DFT results

[HSE] Na2In2Se3Te (C2): mean interatomic distance between sodium and its 4 nearest neighbouring atoms = 2.952 angstrom
[LDA] InAl2P2As (Cm): formation energy = -0.45 eV/atom
[GGA-PBEsol] Ta3TiW4 (Cmmm): Debye temperature (elastic) = 264.3 K
[r²SCAN] Ta2W2Al (I4/mmm): min. optical phonon freq. at Γ (imag. as negative) = 98.30 cm^-1
[GGA-PBEsol] Ti2Ni5Pd (I4/mmm): bulk modulus B0 = 214 GPa
[r²SCAN] ZrSi4C5 (I-4): electron band mass = 0.93 m₀
[HSE06+BSE] GaAlO3 (R32): BSE refractive index at 589 nm = 1.972
[HSE06+D3(BJ)] NiTe (R-3m), +1% axial strain in the [1-100] direction: calculated E_gap = 0.00 eV
[LDA] Sc2Te3 (C2/c), at p = 4 GPa: calculated E_gap = 0.00 eV
[HLE17] Al6P3As2Sb (P3m1): orientationally averaged effective hole mass (harmonic average) = 0.332 m₀
[HSE] LaGd2Pb9 (P-3m1): calculated E_gap = 0.00 eV
[SG4] Pt6AgSb (Fm-3m): formation energy = -0.13 eV/atom
[GGA-PBEsol] Cs2CaS2O8 (R-3m): average volume per atom = 15.9 Å3/atom
[GGA-PBEsol] HgMg3Se4 (P-43m): average volume per atom = 26.8 Å3/atom
[r²SCAN] Sr4PBiO (I4mm): direction-averaged n(0) = 2.677
[CAM-B3LYP] InGa3NP2As (Pmm2), +3% biaxial strain parallel to (001): calculated min. direct gap = 3.216 eV
[HSE] NaMgAsO4 (I-4): calculated min. direct gap = 6.048 eV
[LDA] Cu2NiPt (P4/mmm), lattice fixed to that of Cu2NiCo (remark: doubtful: the average over energy may be far from the value at the Fermi level itself, and can even change the other way): electronic density of states near the Fermi level (within about 0.2 eV) = 0.986 states/eV per atom
[GGA-PBEsol] LaAuZn2Sn (I4mm): formation energy = -0.54 eV/atom
[PET-OMAD-S (machine-learned potential)] double perovskite Ba2ScTaO6 (Fm-3m): average volume per atom = 13.8 Å3/atom
[HSE06+D3(BJ)] Hg3GeSe4 (C2) (remark: without LO-TO splitting): highest optical phonon frequency at Γ = 312 cm^-1
[HSE] Ba3Sc2WO9 (P-3m1): calculated E_gap = 3.86 eV
[r²SCAN+rVV10] TiMoSeTe3 (P3m1): length of lattice vector a = 3.570 angstrom, unit-cell parameter c = 13.76 angstrom, volumetric mass density = 6.621 g/cm³, average nearest-neighbor distance = 2.689 angstrom
[r²SCAN] InAsS3Se (P1): min. optical phonon freq. at Γ (imag. as negative) = 58.43 cm^-1, one-third of the trace of the high-frequency dielectric tensor = 5.612, direction-averaged n(0) = 2.369
[SevenNet-0 (machine-learned potential)] CsRbTlInO4 (P2/m): average volume per atom = 17.6 Å3/atom
[HISS] MnPt8 (I4/mmm), applied [100]–[001] shear of +4.5%: calculated E_gap = 0.00 eV
[r²SCAN] BeSnPAs (I212121): orientationally averaged effective hole mass (harmonic average) = 0.204 m₀
[HSE] face-centered tetragonal In, +1.6% strain along the [110] axis, no transverse cell relaxation: calculated E_gap = 0.00 eV; vs lab value: unstrained In (I4/mmm): band gap 0 eV (a metal, no gap)
[r²SCAN] Ru2AgCu3 (Amm2), at 3 GPa: electronic density of states near the Fermi level (within about 0.2 eV) = 1.108 states/eV per atom
[GGA-PBEsol] BiPO4 (Cmcm): bulk modulus B0 = 83 GPa; vs lab value: BiPO4 (monazite-type monoclinic (phase II), P21/c): bulk modulus 101 GPa (300 K, high-pressure powder XRD)
[GGA-PBEsol] FePt4 (I4/m): bulk modulus B0 = 260 GPa
[r²SCAN] w-BN, -1% biaxial strain parallel to (11-20) (remark: without LO-TO splitting): highest optical phonon frequency at Γ = 1156 cm^-1; vs lab value: unstrained BN (hexagonal, AA' stacking, P63/mmc): highest zone-centre phonon 1367 cm⁻¹ (infrared spectroscopy)